DFT results

compound; symmetry; system; functional; remark; result; observed
MAX-phase Ti₂CGe; -; -; DFT (r2SCAN); -; "resistivity from phonons at 300 K (in the basal plane) 17.11 μΩ cm; resistivity from phonons at 300 K (along c) 22.89 μΩ cm; electron-phonon coupling constant λ 0.364; electrons' mean free path at 300 K 7.429 nm"; resistivity = 30 μΩ cm (211 MAX phase, 300 K)
tetragonal AlBAs₂; P4̄m2; under biaxial strain of -1% in the (001) plane; PBEsol+SOC; -; hole mass (harmonic mean over directions) 0.213 m_e; -
tetragonal ordered Sn₀.₂₅Si₀.₇₅; P4̄m2; under biaxial strain of +1.5% in the (001) plane; PET-OMat-S (machine-learned potential); -; volume 24.2 Å³ per atom; -
tetragonal HfNb₂N₃; I4/mmm; -; PET-OMat-S (machine-learned potential); -; formation energy -1.27 eV per atom; -
tetragonal ordered In₀.₂₅Ga₀.₇₅P; P4̄m2; -; LAK; -; formation energy -0.53 eV per atom; -
MgS; Fm-3m; on the lattice of MgSe; DFT (PBEsol); -; "mean distance to the nearest neighbour 2.724 Å; mean distance from the S site to its 6 nearest neighbours 2.724 Å"; -
TiSnS4; I-4; -; DFT (PBEsol); -; "hole mass (harmonic mean over directions) 0.773 m_e; shear modulus (Hill average) 9.98 GPa; Young's modulus (Hill average) 24.57 GPa; elastic constant C11 22.91 GPa; elastic constant C12 4.09 GPa"; -
CaGa2; R-3m; on the lattice of CaSi2; DFT-LDA; -; "density of states within about 0.2 eV of the Fermi level 0.822 states/eV per atom; mean Fermi velocity 5.035 10⁵ m/s"; -
LiNi2Sn; Fm-3m; -; SCAN; -; volume 12.9 Å³ per atom; volume = 13.25 Å³/atom (diffraction)
AlB2-type NbB2; P6/mmm; -; DFT (PBEsol); without LO-TO splitting; highest zone-center phonon 810 cm⁻¹; -
Sc2InN3; P-3m1; -; GW (G₀W₀@PBE); -; theoretical band gap 2.02 eV; -
tetragonal Ag₂InAu; P4/mmm; -; DFT (PBEsol); -; "density of states within about 0.2 eV of the Fermi level 0.286 states/eV per atom; mean Fermi velocity 11.82 10⁵ m/s; shear modulus (Hill average) 24.83 GPa; Young's modulus (Hill average) 69.47 GPa; elastic constant C11 137.1 GPa; elastic constant C12 123.0 GPa"; -